Calculated properties

orthorhombic nickel monosilicide (Pnma); DFT-r2SCAN; B$_{0}$: 181 GPa [observed: bulk modulus 165 GPa (powder, 300 K, synchrotron X-ray diffraction in a diamond anvil cell)]
Fe2CeH6 (Cmmm); DFT-r2SCAN; B$_{0}$: 90 GPa
CaPd3Si2 (C2/m); DFT-r2SCAN; B$_{0}$: 127 GPa
K3Na(SO4)2 (P-3m1); DFT-r2SCAN; B$_{0}$: 38 GPa
tetragonal SiW (P4/nmm); DFT-r2SCAN; B$_{0}$: 257 GPa
orthorhombic Li$_{2}$RbSb (Pmmn); r2SCAN+rVV10; B$_{0}$: 18 GPa
matlockite-type barium fluorobromide (P4/nmm); DFT-r2SCAN; B$_{0}$: 41 GPa [observed: bulk modulus 38 GPa]
trigonal SSb$_{2}$Sc$_{3}$ (P$\bar{3}$m1); DFT-r2SCAN; B$_{0}$: 78 GPa
triclinic LiC$_{5}$H$_{3}$O$_{4}$N$_{2}$·H$_{2}$O (P1); DFT-r2SCAN; B$_{0}$: 22 GPa
monoclinic AlGa$_{2}$Te$_{3}$ (C2/m); r2SCAN+rVV10; B$_{0}$: 23 GPa
trigonal Cu$_{2}$P$_{2}$Zr (P$\bar{3}$m1); DFT-r2SCAN; B$_{0}$: 138 GPa
orthorhombic lithium borohydride monoammoniate (P2$_{1}$2$_{1}$2$_{1}$); r2SCAN+rVV10; B$_{0}$: 11 GPa
cubic cerium nitride (Fm$\bar{3}$m); DFT (LDA); B$_{0}$: 178 GPa [observed: bulk modulus 135.2 GPa (powder, angle-dispersive synchrotron XRD in diamond anvil cell)]
monoclinic Co$_{2}$LiNi$_{8}$ (C2/m); DFT-r2SCAN; B$_{0}$: 186 GPa
tetragonal Ba$_{2}$O$_{4}$Ta (I4/mmm); DFT-r2SCAN; B$_{0}$: 124 GPa
orthorhombic MnO$_{7}$Sr$_{3}$Ti (Cmcm); DFT-r2SCAN; B$_{0}$: 155 GPa